DFT results

gamma-TiAl (P4/mmm), -1.5% biaxial strain in the (001) plane | PBEsol | density of states within about 0.2 eV of the Fermi level 0.898 states/eV per atom | mean Fermi velocity 3.795 10⁵ m/s | Drude plasma energy (mean over directions) 5.085 eV | Drude plasma energy (in the basal plane) 5.256 eV | Drude plasma energy (along c) 4.725 eV | resistivity times mean free path, ρλ (mean over directions) 8.259 10⁻¹⁶ Ω m²
beta-Sn (I4₁/amd, No. 141), at 1 GPa | PBEsol | density of states within about 0.2 eV of the Fermi level 0.460 states/eV per atom | mean Fermi velocity 13.06 10⁵ m/s | Drude plasma energy (mean over directions) 9.265 eV | Drude plasma energy (in the basal plane) 9.538 eV | Drude plasma energy (along c) 8.693 eV | resistivity times mean free path, ρλ (mean over directions) 8.148 10⁻¹⁶ Ω m²
B2PN (Cm) | PBE (remark: doubtful) | mean electron mass 0.43 m_e
PdTe2 (P-3m1) | WC | density of states within about 0.2 eV of the Fermi level 0.500 states/eV per atom | mean Fermi velocity 6.778 10⁵ m/s
T2-MgAl2C2 (P-3m1) | PBE | hole mass (harmonic mean over directions) 0.609 m_e
Al₃PSb₂ (I-4m2, No. 119), +3.38% shear strain between [001] and [100] | LAK | hole mass (harmonic mean over directions) 0.255 m_e
LuAl3 (Pm-3m), on the lattice of ScAl3 | PBEsol | electron-phonon coupling constant λ 0.198 | electrons' mean free path at 300 K 24.43 nm
rock-salt YAs (Fm-3m) | PBE | volume 24.8 Å³/atom; vs expt.: volume = 24.21 Å³/atom (diffraction)